DFT results

formula, symmetry, case, theory, remark, electron affinity [eV], measured
tetragonal LiGaO2 (lithium gallium oxide), No. 122, "(110) surface plane, 7.9 Å film", r²SCAN+D3(BJ)-ATM, -, 3.26, -
tetragonal Cd2Hg2ZnSe5 (cadmium mercury zinc selenide), No. 119, "(100) surface plane, 4.2 Å film", r²SCAN, -, 3.94, -
tetragonal Cs2VF4 (cesium vanadium fluoride), No. 139, "(100) surface plane, 6.3 Å film", r²SCAN, not the ground state, 0.67, -
orthorhombic InCrS3 (indium chromium sulfide), No. 36, "isolated sheet, 1 layer", r²SCAN+rVV10, -, 4.99, -
rhombohedral CrCl3, R-3, "sheet, 2 layers", DFT-LDA, -, 5.17, -
monoclinic CdZn3S4 (cadmium zinc sulfide), No. 8, "(010) surface plane, 3.9 Å film", DFT-LDA, -, 3.52, -
orthorhombic Pb3SeTe2, No. 59, "(100) surface plane, 4.5 Å film", HSE03, -, 3.36, -
monoclinic CuAlTe2 (copper aluminum telluride), No. 6, "isolated sheet, 2 layers", TASK, -, 2.49, -
orthorhombic Ga5NP4, No. 44, "(100) surface plane, 5.6 Å film", HSE06@PBE, -, 4.52, -
monoclinic CsMgTlTe2 (cesium magnesium thallium telluride), No. 12, "(010) surface plane, 7.0 Å film", HSE, -, 2.06, -
InSbO3, R-3, "sheet, 3 layers", r²SCAN+D3(BJ), -, 2.20, -
monoclinic In2ZrCl6 (indium zirconium chloride), No. 12, "(001) surface plane, 11.5 Å film", HSE, -, 3.79, -
monoclinic BiFO3S, No. 11, "(010) surface plane, 10.6 Å film", r²SCAN, -, 3.19, -
Ga4SSeTe2, -, isolated sheet, PBEsol+D3(BJ), -, 4.08, -
tetragonal HfN2OZr, No. 107, "(100) surface plane, 8.0 Å film", HSE, -, 1.88, -
trigonal UBi2O6 (uranium bismuth oxide), No. 164, "(10-10) surface plane, 10.0 Å film", r²SCAN, -, 4.58, -
WMo2Se4Te2, Cm, "sheet, 1 layer", N12-SX, doubtful, 3.77, -
monoclinic Ba3WO6 (barium tungsten oxide), No. 12, "(010) surface plane, 12.1 Å film", r²SCAN, -, 1.66, -
triclinic AuCoF6 (gold cobalt fluoride), No. 2, "isolated sheet, 1 layer", HSE12, -, 6.89, -
triclinic ScSe2 (scandium selenide), No. 2, "isolated sheet, 2 layers", HISS+SOC, -, 4.33, -
hexagonal MoTe2 (molybdenum telluride), No. 187, "isolated sheet, 4 layers", rVV10, -, 4.06, "MoTe2 (P63/mmc): electron affinity = 4.14 eV (film, 5.6 nm, UPS valence edge combined with the Tauc gap)"
tetragonal Cd2Hg2ZnS5 (cadmium mercury zinc sulfide), No. 119, "(100) surface plane, 6.1 Å film", r²SCAN, -, 4.27, -
double perovskite Ca2CoO6Te, -, "(010) surface plane, 8.4 Å film", GGA-PBEsol, -, 4.83, -
orthorhombic Bi2S3Sb2Se3, No. 26, "isolated sheet, 2 layers", GGA-PBEsol, doubtful, 4.41, -
monoclinic RbNaZnS2 (rubidium sodium zinc sulfide), No. 15, "(001) surface plane, 10.6 Å film", MS1, -, 1.77, -
BaHfAs2, R-3m, "(11-20) surface, 4.0 Å film", r²SCAN+SOC, -, 2.68, -
monoclinic ZrSnSe4 (zirconium tin selenide), No. 11, "isolated sheet, 2 layers", HSE06+D3, -, 5.07, -
AgZnVO4 (silver zinc vanadium oxide), -, "thin (100)-oriented layer, about 8 Å thick, with Se for the outermost O", HSE, -, 3.73, -
monoclinic Bi2I2STe, No. 6, "isolated sheet, 2 layers", TASK, doubtful, 4.59, -
trigonal SrCaZn2Si2 (strontium calcium zinc silicide), No. 164, "(11-20) surface plane, 4.2 Å film", GGA-PBEsol, -, 2.42, -
tetragonal Ga4AlSb5 (gallium aluminum antimonide), No. 82, "(100) surface plane, 9.7 Å film", WC, -, 4.07, -
monoclinic Al2NP, No. 8, "(010) surface plane, 6.9 Å film", r²SCAN+D4, -, 3.49, -